Simulation summary

[PBE+D3(BJ)] WMo2TiSe8 in P-6m2, #187, neutral Mo vacancy defect (Vac_Mo), 36-atom cell: density of states within about 0.4 eV of the Fermi level = 0.440 states/eV per atom
[LDA] 3R-tantalum disulfide, 2D sheet, 1 layer: work function = 6.14 eV; vs observed: TaS2 (P63/mmc): work function = 5.6 eV